Compound	Space group	System	Method	Result	measured
InGaS₂	R3m, #160	2D sheet, layer count 2	PBE+D3(BJ)	cleaving energy 0.3 J m⁻²	-
LaCu₂Ge₂	I4/mmm, #139	(100) surface, thickness t = 8.5 Å	r2SCAN+rVV10	work function Φ 4.1 eV	-
Pt₃Hg	Pm3̄m, #221	(111) surface, thickness t = 11.6 Å	optB88-vdW	E_surf 1.6 J m⁻²	-
KCo2In9	P6/mmm	-	DFT-PBE	electronic density of states near the Fermi level (within about 0.4 eV) 0.372 states/eV per atom	-
SnMoS₂Se₂	P3m1, #156	point defect Nb_Sn, 1 out of 4	PBE+D3(BJ)	substitutional energy -2.4 eV	-
Hf2SSeTe2	P3m1	neutral S vacancy, 24-atom cell	rev-vdW-DF2	average displacement of first-nearest-neighbor atoms away from the defect site 0.051 angstrom; maximum host-atom displacement Δr_max 0.052 angstrom	-
Ni₄InSb	P6̄m2, #187	-	DFT-PBE	electronic density of states near the Fermi level (within about 0.2 eV) 0.612 states/eV per atom	-
cristobalite-type germanium dioxide	P4₁2₁2, #92	(001) surface, thickness t = 7.3 Å	HSE03	calculated Eg^dir 3.498 eV	bulk GeO2 (rutile, P42/mnm): band gap = 4.6 eV (single crystal, spectroscopic ellipsometry)
LiAg₂Br₃	Cmmm, #65	(100) surface, thickness t = 8.4 Å	DFT-HSE06	E_vac − E_CBM 3.5 eV	-
Mo₃B₂	P4/mbm, #127	(100) surface, thickness t = 12.1 Å	DFT-PBE	work function Φ 4.4 eV	-
wurtzite silicon carbide	-	point defect Al_Si, 1 out of 18	DFT-PBE	cell length a 3.099 angstrom; c-axis lattice parameter 5.098 angstrom; mean distance between the dopant and its 4 nearest neighbours 1.993 angstrom; ΔV_atom/V_atom 0.915 %	-
GeCrTe3	-	Sb substituting for Ge in a sheet, 1 in 6	DFT-PBEsol	calculated electronic gap between occupied and empty levels 0.129 eV	-